First-principles data

Crystal & Space group & Case & Functional & Volume [Å³ per atom] & experimental value \\
\hline
Ag$_{2}$Cu$_{3}$CoSn$_{2}$ & Pm & at a pressure of 2 GPa & PBEsol & 14.8 & - \\
RuAgF$_{6}$ & R$\bar{3}$ & +1.2% uniaxial deformation along [0001] & PBEsol & 14.7 & - \\
Hf$_{3}$TiBi$_{2}$As$_{2}$ & P$\bar{6}$m2 & - & PET-MAD-S 1.6 (machine-learned potential) & 21.7 & - \\
LaPt$_{3}$ & Pm$\bar{3}$m & - & PBEsol & 18.1 & volume = 16.91 Å³/atom (diffraction) \\